| Formula | Space group | Functional | Volume [Å³ per atom] | measured |
|---|---|---|---|---|
| Hg<sub>3</sub>Tl<sub>2</sub>S<sub>4</sub> | C2/c, monoclinic | rev-vdW-DF2 | 26.3 | volume = 25.07 Å³/atom (293 K, diffraction) |